Simulation summary

α-Sn (Fd-3m) by PW91 → mean atomic volume 36.7 Å3/atom [experiment: volume = 34.19 Å³/atom (diffraction)]
rhombohedral LaO₁₂Pb₃Ta₃ (R3m) by GGA-PBEsol → electron band mass 0.69 m₀
MoSeTe, isolated sheet, +1.5% in-plane uniaxial strain perpendicular to the shortest lattice vector, other dimensions fixed by rSCAN → calculated smallest direct gap 1.262 eV
monoclinic O₄TaY (P2₁) by GGA-PBE → orientationally averaged effective hole mass (harmonic average) 1.843 m₀
monoclinic C₅GeSi₅Sn (Pm) by MS2 → DOS within ~0.4 eV of E_F 0.103 states/eV per atom
HgTe (P63/mmc) by GGA-PBEsol → formation energy per atom 0.00 eV atom⁻¹ [experiment: HgTe (F-43m): formation enthalpy = -7.6 kcal/mol (298 K)]
NbS₂, isolated sheet by GGA-PBE → DOS within ~0.2 eV of E_F 0.620 states/eV per atom, average in-plane Young's modulus Y_2D 85.94 N/m
rhombohedral Al₂IrMnPt₄ (R-3m) by PET-OMat-S (machine-learned potential) → lowest zone-center optical phonon frequency (negative if imaginary) 46.70 cm^-1
orthorhombic SiTi (Cmmm), +1.5% isotropic strain within the (001) plane by LDA → mean atomic volume 14.0 Å3/atom
hexagonal Na₃Sb (P6₃/mmc), uniaxial strain ε = +3% along [1-100] by GGA-PBEsol → ΔE vs. the undeformed cell 2.159 meV/atom, axial stress under uniaxial loading (tensile positive) 0.982 GPa
rhombohedral BiS₂Tl (R-3m), uniaxial strain ε = -2.4% along [11-20] by LDA (remark: without LO-TO splitting) → ω_max(Γ) 245 cm^-1
monoclinic NbO₅Ta (P2/m) by GGA-PBEsol (remark: doubtful) → electron band mass 0.65 m₀
tetragonal Al₂InN₈Sb₅ (I-4m2) by LDA → calculated VBM–CBM gap 0.00 eV
Pb2ZnSTe2 (P3m1) by GGA-PBE (remark: doubtful) → electron band mass 0.64 m₀
cubic PbZrO3 (Pm-3m), started as Pm-3m by SevenNet-0 (machine-learned potential) → mean atomic volume 14.9 Å3/atom [experiment: PbZrO3 (Pbam): volume = 14.27 Å³/atom (100 K, diffraction)]
orthorhombic ordered Ga₀.₇₅Al₀.₂₅Sb (Pmm2), uniaxial strain ε = -0.75% along [010] by PET-MAD-S 1.6+D3(BJ) (machine-learned potential) → mean atomic volume 28.5 Å3/atom